Bi$_2$Se$_3$ (P2$_1$/m) by DFT-r2SCAN -> calculated bandgap energy 1.24 eV [experiment: Bi2Se3 (trigonal layered, R-3m): band gap 0.2 eV (optical measurement)]
CdZnSeTe (R3m) by DFT-PBEsol -> formation energy from the elements -0.49 eV atom⁻¹
AlAsGa$_3$Sb$_3$ (P3m1), uniaxially strained by -3% along [11$\bar{2}$0] by DFT (LDA) -> electronic density of states near the Fermi level (within about 0.2 eV) 0.037 states/eV per atom, total energy per atom referenced to zero strain 7.163 meV atom⁻¹, uniaxial stress (tension positive) -2.968 GPa
PSi$_2$Ti$_3$Zr$_3$ (P$\bar{6}$2m) by DFT-r2SCAN -> ρ 5.421 g/cm³, ⟨d$_{NN}$⟩ 2.647 Å, lattice parameter a 6.962 Å, lattice constant c 3.680 Å, average of the 9 shortest interatomic distances from the Si site 2.765 Å
AlIn$_3$Sr$_2$ (Cm) by MACE-MPA-0 (machine-learned potential) -> isotropic shear modulus μ (Hill approximation) 21.22 GPa, Young's modulus (Voigt–Reuss–Hill average) 53.04 GPa, Poisson's ratio (Voigt–Reuss–Hill average) 0.250, longitudinal wave speed c$_L$ in a polycrystal 3.482 km/s, v$_t$ (polycrystal) 2.011 km/s, Debye temperature from elastic constants 216.8 K
MgSc$_2$ (Cmcm) by DFT-HSE06 -> lowest Γ-point phonon frequency excluding acoustic modes (imaginary reported as negative) 72.95 cm-1
Hf$_2$Mo (P$\bar{3}$m1) by DFT-r2SCAN -> V/N 19.5 Å^3/atom
HgS$_2$Zn (Cm) by DFT-HSE06 -> formation energy from the elements -0.60 eV atom⁻¹
Ba$_2$LaO$_6$Ru (R$\bar{3}$) by DFT-PBEsol (remark: not the ground state; without LO-TO splitting) -> highest Γ-point phonon frequency 730 cm-1
Rb3NbO4 (I4/mmm) by DFT-r2SCAN -> isotropic shear modulus μ (Hill approximation) 30.98 GPa, Young's modulus (Voigt–Reuss–Hill average) 79.80 GPa, stiffness matrix element C11 126.9 GPa, stiffness matrix element C12 52.46 GPa, stiffness matrix element C13 35.12 GPa
GaVZn$_2$ (P4/mmm) by RPA@r²SCAN -> formation energy from the elements -0.18 eV atom⁻¹
Al$_5$PSb$_4$ (I$\bar{4}$), under biaxial strain of -2.4% in the (001) plane by LAK -> total energy per atom referenced to zero strain 10.63 meV atom⁻¹, average in-plane stress (tensile positive) -2.570 GPa
Be$_4$CdS$_4$Se (I$\bar{4}$m2) by DFT-r2SCAN -> ρ 3.506 g/cm³, ⟨d$_{NN}$⟩ 2.180 Å, lattice parameter a 3.581 Å, lattice constant c 26.28 Å, average of the 4 shortest interatomic distances from the Be site 2.159 Å
Co2PdPt5 (I4/mmm) by PET-OMat-S (machine-learned potential) -> isotropic shear modulus μ (Hill approximation) 78.40 GPa, Young's modulus (Voigt–Reuss–Hill average) 209.1 GPa, maximum zone-centre vibrational frequency of the computational cell 225.4 cm-1, Poisson's ratio (Voigt–Reuss–Hill average) 0.333, longitudinal wave speed c$_L$ in a polycrystal 4.283 km/s, v$_t$ (polycrystal) 2.142 km/s
CuSe$_2$Y (C2/m) by DFT (LDA) (remark: without LO-TO splitting) -> highest Γ-point phonon frequency 220 cm-1
F$_6$GaIn$_2$Na (R$\bar{3}$m) by DFT-PBEsol (remark: without LO-TO splitting) -> highest Γ-point phonon frequency 511 cm-1
C$_5$Si$_4$Ta (Cm) by DFT-PBEsol -> electronic density of states near the Fermi level (within about 0.2 eV) 0.240 states/eV per atom
GaK$_2$O$_4$Y (P2/m), in the unit cell of K$_2$GaInO$_4$ by DFT-HSE06 -> lowest Γ-point phonon frequency excluding acoustic modes (imaginary reported as negative) 105.0 cm-1
IrTa$_8$ (I4/mmm) by optB88-vdW -> electronic density of states near the Fermi level (within about 0.2 eV) 0.881 states/eV per atom
C$_2$N$_2$SnTe$_2$ (P$\bar{1}$) by r²SCAN+rVV10 -> formation energy from the elements 0.38 eV atom⁻¹
Ge$_2$MoTaV$_2$ (P4mm) by DFT-PBEsol -> formation energy from the elements -0.30 eV atom⁻¹
NbSbZr (I4/mmm) by TM -> V/N 20.8 Å^3/atom
RuWO5 (Amm2) by DFT-r2SCAN -> electronic density of states near the Fermi level (within about 0.2 eV) 0.235 states/eV per atom
Ta2TiSi3C6 (P3m1) by HSE12s -> calculated bandgap energy 0.00 eV
PoSc (P6$_3$/mmc) by DFT-HSE06 -> V/N 27.8 Å^3/atom [experiment: volume 26.50 Å³/atom (diffraction)]
Be$_4$CdS$_2$Se$_3$ (Imm2) by PBE0-1/3 -> calculated bandgap energy 4.43 eV
SnTe (R$\bar{3}$m), under biaxial strain of -0.75% in the (0001) plane by r²SCAN+rVV10 -> lowest Γ-point phonon frequency excluding acoustic modes (imaginary reported as negative) 52.30 cm-1
BMg$_3$N$_3$ (P6$_3$/m) by DFT-r2SCAN -> calculated E$_g$^dir 3.078 eV
AlCHfTa (P$\bar{6}$m2), in the unit cell of TiTaAlC by DFT-HSE06 -> calculated bandgap energy 0.00 eV
GaInTi$_4$ (P$\bar{6}$m2) by DFT-PBEsol -> formation energy from the elements -0.28 eV atom⁻¹
Mg2Ni3In (R-3m) by DFT-PBEsol -> electronic density of states near the Fermi level (within about 0.2 eV) 0.650 states/eV per atom, isotropic shear modulus μ (Hill approximation) 51.69 GPa, Young's modulus (Voigt–Reuss–Hill average) 134.5 GPa, stiffness matrix element C11 178.5 GPa, stiffness matrix element C12 70.61 GPa, stiffness matrix element C13 79.53 GPa
Ge$_4$MoNb (C2/m) by PET-OMat-S (machine-learned potential) -> formation energy from the elements -0.20 eV atom⁻¹